{"formula": "MnAuSb", "sg": "P4/nmm", "xc": "WC", "calculated energy band gap [eV]": 0.0}
{"formula": "ordered CoAuIn₁.₅Al₁.₅", "sg": "Pm, No. 6", "case": "(001)-plane biaxial strain: +2.4%", "xc": "r2SCAN", "calculated energy band gap [eV]": 0.0}
{"formula": "Cd₂IP", "sg": "R3m, No. 160", "case": "under uniaxial strain of +1% in the [11̄00] direction", "xc": "PET-OMat-S (machine-learned potential)", "cell volume per atom [Å³/atom]": 34}
{"formula": "ordered Hf₀.₂₅Ti₀.₇₅Si₀.₅Ge₀.₅", "sg": "Pmm2, No. 25", "xc": "WC", "ΔEf [eV/atom]": -0.5}
{"formula": "hafnium oxide", "sg": "P4₂/nmc, No. 137", "case": "(100)-plane biaxial strain: -2.4%", "experimental value": "unstrained HfO2 (phase not stated): smallest direct gap 5.9 eV", "xc": "PBEsol", "calculated minimum direct energy gap [eV]": 4.505}
{"formula": "ordered Ge₀.₅Si₂.₅N₄", "sg": "Pm, No. 6", "case": "(001)-plane biaxial strain: +0.75%", "xc": "GFN1-xTB (tight binding)", "calculated minimum direct energy gap [eV]": 4.047}
{"formula": "MgZnS2", "sg": "P-4m2", "xc": "TPSS", "cell volume per atom [Å³/atom]": 21}
{"formula": "NbVN2", "sg": "P3m1", "case": "-0.5% biaxial strain in the (0001) plane", "xc": "WC", "calculated energy band gap [eV]": 0.0}
{"formula": "stishovite (silica)", "sg": "P4₂/mnm, No. 136", "case": "under uniaxial strain of -3.6% in the [110] direction, other dimensions fixed", "xc": "PBEsol", "E(ε) − E(0) [meV atom⁻¹]": 22.80, "tension-positive uniaxial stress [GPa]": -26.49}
{"formula": "rubidium cadmium bromide", "sg": "Pm3̄m, No. 221", "xc": "PBEsol", "remark": "doubtful", "direction-averaged optical dielectric constant": 4.391, "polarization-averaged long-wavelength refractive index": 2.095}
{"formula": "zinc oxide", "sg": "P4₂/mnm, No. 136", "experimental value": "ZnO (P63mc): Poisson's ratio 0.36 (polycrystal, 298 K), longitudinal speed of sound 5.96 km/s (Voigt-Reuss-Hill average of measured elastic constants), transverse speed of sound 2.945 km/s (300 K), Debye temperature 416 K", "xc": "PET-OMat-S (machine-learned potential)", "elastic stiffness coefficient c44 [GPa]": 33.67, "Voigt-Reuss-Hill Poisson ratio ν_VRH": 0.367, "polycrystalline longitudinal sound velocity [km/s]": 5.659, "speed of sound (shear waves, polycrystal) [km/s]": 2.593, "Debye temperature from elastic wave velocities [K]": 370.1}
{"formula": "GeNiPdSi", "sg": "Pm, No. 6", "case": "(100)-plane biaxial strain: +1%", "xc": "PBE", "DOS near EF (about ±0.2 eV) [states/eV per atom]": 0.272}
{"formula": "HfSSe", "sg": "P3m1, No. 156", "case": "(0001)-plane biaxial strain: +0.5%", "xc": "rev-vdW-DF2", "calculated minimum direct energy gap [eV]": 1.610}
{"formula": "AgPS₃", "sg": "C2/m, No. 12", "experimental value": "volume 21.13 Å³/atom (diffraction)", "xc": "PET-OMat-S (machine-learned potential)", "cell volume per atom [Å³/atom]": 25}
{"formula": "ordered In₀.₅Sc₀.₅N", "sg": "P3m1, No. 156", "case": "(0001)-plane biaxial strain: -1%", "xc": "PBE0", "calculated energy band gap [eV]": 3.2}
{"formula": "ordered PtS₀.₅Se₁.₅", "sg": "P2/m, No. 10", "xc": "PBE+D3(BJ)", "remark": "doubtful: the average over energy may be far from the value at the Fermi level itself, and can even change the other way", "DOS near EF (about ±0.4 eV) [states/eV per atom]": 0.225}
{"formula": "cubic lanthanum gallate", "case": "at p = 2 GPa", "experimental value": "LaGaO3 (Pnma) at ambient pressure: volume 11.78 Å³/atom (diffraction)", "xc": "PBEsol", "cell volume per atom [Å³/atom]": 11}
{"formula": "Pb2BiTaO6", "sg": "R-3", "case": "+2% uniaxial strain along [11-20]", "xc": "PBE", "E(ε) − E(0) [meV atom⁻¹]": 1.877, "tension-positive uniaxial stress [GPa]": 2.106}
{"formula": "Nb₂Pt₃SSe₉", "sg": "P3m1, No. 156", "xc": "LAK", "DOS near EF (about ±0.4 eV) [states/eV per atom]": 0.336}
{"formula": "SSb₂Te₂", "case": "sheet, +1.5% in-plane biaxial strain", "xc": "PBEsol", "remark": "doubtful", "ionization energy [eV]": 5.8}
{"formula": "β-Ge3N4", "sg": "P63/m", "case": "-0.5% biaxial strain in the (0001) plane", "xc": "HSE06@PBE", "calculated minimum direct energy gap [eV]": 3.249}
{"formula": "Fe₃La₄O₁₀", "sg": "I4/mmm, No. 139", "xc": "r2SCAN", "remark": "doubtful", "largest atomic spin magnetic moment [μB]": 3.423}
{"formula": "indium arsenide", "case": "under uniaxial strain of -1% in the [001] direction", "experimental value": "unstrained InAs (F-43m): volume 27.79 Å³/atom (diffraction)", "xc": "PBE+D3(BJ)+SOC", "cell volume per atom [Å³/atom]": 29}
{"formula": "Al₄Cl₃N₃", "case": "sheet, at the lattice parameters of Ga₄N₃Cl₃", "xc": "LDA", "conduction-band effective mass [m0]": 0.45}
{"formula": "aluminum chloride", "sg": "C2/m, No. 12", "case": "(001)-plane biaxial strain: -2.25%", "xc": "HSE06@PBE", "calculated minimum direct energy gap [eV]": 6.658}
{"formula": "Ga₆NaPd", "sg": "P4/mmm, No. 123", "xc": "MACE-MPA-0 (machine-learned potential)", "minimum optical phonon frequency ω_min at the Γ point (imaginary modes negative) [cm^-1]": 43.65}
{"formula": "SnO2", "sg": "P42/nmc", "experimental value": "SnO2 (rutile, P42/mnm): band gap 3.7 eV", "xc": "HSE06", "calculated minimum direct energy gap [eV]": 2.830}
{"formula": "La₂O₆ScTi", "sg": "P4/mmm, No. 123", "case": "at p = 2 GPa", "xc": "PBE", "DOS near EF (about ±0.2 eV) [states/eV per atom]": 0.417, "spin polarization near the Fermi level [%]": 19.05}
{"formula": "ordered Zr₅Al₀.₅Ga₀.₅Pb₃", "sg": "P3̄1m, No. 162", "xc": "LDA", "DOS near EF (about ±0.4 eV) [states/eV per atom]": 0.640}
{"formula": "GeIn₂O₇Si", "sg": "Cm, No. 8", "xc": "PBEsol", "remark": "doubtful", "directionally averaged hole effective mass (harmonic mean) [m0]": 2.289}
{"formula": "PbSi₅", "sg": "P3m1, No. 156", "xc": "PBEsol", "cell volume per atom [Å³/atom]": 23}
{"formula": "ordered MoS₀.₅SeTe₀.₅", "sg": "P3m1, No. 156", "case": "+4.5% [112̄0]/[0001] shear strain", "xc": "PBE+D3(BJ)", "minimum optical phonon frequency ω_min at the Γ point (imaginary modes negative) [cm^-1]": 26.49}